DFT results

Within rigid-ion Morse (force field), corundum-type Cr2O3 (under 2.5 GPa pressure) is found to have an average volume per atom of 9.7 Å³/atom. Experiment gives Cr2O3 (R-3c) at ambient pressure a volume of 9.64 Å³/atom (diffraction). Within rev-vdW-DF2, W3MoTe8 (P-6m2) (-1.2% uniaxial strain along [11-20]) is found to have an average volume per atom of 25.2 Å³/atom. HfTi4N5 (I4/m) (uniaxial strain ε = -1.6% along [100]) was studied in PBE, where its average volume per atom equals 10.0 Å³/atom. Within PET-OMAD-S (machine-learned potential), ZnZr2NiIn (Cmmm) is found to have an average volume per atom of 17.7 Å³/atom.